First-principles data

We ran r²SCAN on BiSc2SbO8 [Cmmm] and found that its enthalpy of formation is -2.4 eV per atom. We ran r²SCAN on a (10-10) slab of Cu2Pt3 [P-3m1] (9.4 Å thin film) and found that its avg. NN distance r_NN is 2.565 Å, its film thickness measured between the outermost atomic centers is 8.456 Å and its shortest interatomic contact is 2.479 Å. We ran HSE on Ga_Al (next to 8 Ni) in Al4CuNi3 [Pmmm] (substitution level 1/16) and found that its substitution energy E_sub is 0.5 eV. We ran r²SCAN on Pb8Cd2SeS5Te4 [Cm] (remark: doubtful: the cells may differ in a second way, such as a distortion that only some of them made, so their differences needn't come from the stated change) and found that its calculated electronic band gap is 0.9 eV. When a (001) slab of WTa2C3 [I4/mmm] (13.2 Å thin film) is calculated with r2SCAN+rVV10+SOC, the work function Φ is 3.9 eV. We ran WC on BiSnAu2 [Pmmn] and found that its enthalpy of formation is -0.1 eV per atom. When Li16AuCu3 [I4/m] is calculated with r²SCAN, the ρ_calc is 2.595 g cm⁻³, the avg. NN distance r_NN is 2.727 Å, the cell parameter a is 8.823 Å, the lattice parameter c is 8.198 Å, the mean interatomic distance between gold and its 12 nearest neighbouring atoms is 2.790 Å and the mean interatomic distance between copper and its 12 nearest neighbouring atoms is 2.800 Å. We ran GGA-PBEsol on a (001) slab of Bi2Mg [C2/m] (8.6 Å thin film) and found that its avg. NN distance r_NN is 3.069 Å, its film thickness measured between the outermost atomic centers is 6.302 Å and its shortest interatomic contact is 3.037 Å. When W_Ta in L12 Ir3Ta [Pm-3m] (substitution level 1/8) is calculated with TM (remark: doubtful: it includes the strain energy of another functional's geometry), the substitution energy E_sub is 1.5 eV. We ran HSE12s+SOC on Ta3WS7Se [Cm] and found that its density of electronic states g(E) within roughly 0.4 eV on either side of the Fermi level is 0.406 states/eV per atom. When a (100) slab of Pb2BaF5I [P4/nmm] (6.0 Å thin film) is calculated with HISS, the calculated electronic band gap is 4.6 eV. We ran BLYP on a (11-20) slab of ZnTaTiC (~9 Å thick, indexed on the ordered crystal's axes) and found that its density of electronic states g(E) within roughly 0.2 eV on either side of the Fermi level is 0.637 states/eV per atom. When Au_Pt in Pt2CoHf [P4/mmm] (x_Au = 25%) is calculated with GGA-PBEsol, the cell parameter a is 3.870 Å, the lattice parameter c is 3.964 Å, the average distance from the dopant site to its 12 nearest neighbors is 2.759 Å and the volumetric strain based on volume per atom is 1.399 %. When ZrHfK2O6 [Cm] is calculated with HSE (remark: doubtful: two programs disagree under PBEsol), the calculated electronic band gap is 5.1 eV. We ran r²SCAN on Ni9Ga3B2C [P-3m1] and found that its ρ_calc is 7.968 g cm⁻³, its avg. NN distance r_NN is 2.026 Å, its cell parameter a is 5.322 Å, its lattice parameter c is 6.550 Å, its mean interatomic distance between carbon and its 6 nearest neighbouring atoms is 1.854 Å and its mean interatomic distance between boron and its 6 nearest neighbouring atoms is 1.900 Å. When a (010) film of CaPb2Te3 (about 10 Å thick, with Zn for the outermost Ca) is calculated with HISS, the calculated electronic band gap is 0.6 eV. We ran GGA-PBEsol on Rh7V3 [C2/m] and found that its Debye temperature from elastic wave velocities is 509.1 K. When Zr substituting for Nb in L12 NbRu3 [Pm-3m] (11.1% Zr) is calculated with GGA-PBEsol, the density of electronic states g(E) within roughly 0.4 eV on either side of the Fermi level is 1.116 states/eV per atom. We ran r²SCAN on a (110) slab of In2ZnLa3 [P4/mmm] (8.0 Å thin film) and found that its density of electronic states g(E) within roughly 0.2 eV on either side of the Fermi level is 1.185 states/eV per atom. When Pd3Mg2As2 [C2/m] is calculated with GGA-PBEsol, the volume per atom is 17 Å3/atom. We ran r²SCAN on neutral Vac_Zn in ZnMg5 [R32] (48 atoms per supercell) and found that its average nearest-neighbor outward relaxation at the defect site is 0.027 Å and its largest displacement of a host atom is 0.031 Å. We ran PBEsol+U on WBa2O5 [Pnma] and found that its calculated largest energy gap near the Fermi level is 2.765 eV and its calculated occupied-unoccupied gap is 2.765 eV. Experimentally, it has a band gap of 3.9 eV (powder, UV-vis diffuse reflectance). When a (110) slab of Al2RhNb [P4/mmm] (4.1 Å thin film) is calculated with r2SCAN+D3(BJ)-ATM, the surface energy is 2.1 J/m². We ran r2SCAN+D3(BJ) on a neutral Te interstitial in Pt5S4Se3Te3 [P3m1] (45-atom cell, from the pure elements) (remark: doubtful: the cell, or its vacuum, may be too small for this result) and found that its formation enthalpy is 2.1 eV. We ran LDA+U on CuO [I4/m] and found that its density of electronic states g(E) within roughly 0.4 eV on either side of the Fermi level is 0.514 states/eV per atom. When a (100) slab of PdK2S2 [Immm] (7.2 Å thin film) is calculated with r²SCAN, the electron affinity is 2.3 eV. When O_C (site 2 of 4) in Si3C2Sn [P3m1] (substitution level 1/12) is calculated with r²SCAN, the density of electronic states g(E) within roughly 0.4 eV on either side of the Fermi level is 0.122 states/eV per atom. We ran HSE on a (110) slab of Al7Ti3 [C2/m] (7.5 Å thin film) and found that its density of electronic states g(E) within roughly 0.2 eV on either side of the Fermi level is 0.323 states/eV per atom. When rhombohedral NbKO3 [R3m] is calculated with r²SCAN, the volume per atom is 13 Å3/atom. Experimentally, NbKO3 (P4mm) has a volume of 12.98 Å³/atom (diffraction). We ran GAM on As_Te (site 1 of 2) in Cu2BaTe2 [Pnma] (substitution level 1/16) and found that its calculated largest energy gap near the Fermi level is 0.676 eV and its calculated occupied-unoccupied gap is 0.000 eV. We ran v2-sregTM on As_Ti in TiSn2O4 [P42/mbc] (substitution level 1/4) (remark: doubtful: the k-mesh, or the interpolation on it, may be too coarse) and found that its net μ_spin per cell is 0.499 μB and its highest spin magnetic moment among all atomic sites is 0.275 μB. When a (110) slab of CuPdHf4 [P4/mmm] (11.2 Å thin film) is calculated with N12, the work function Φ is 3.6 eV.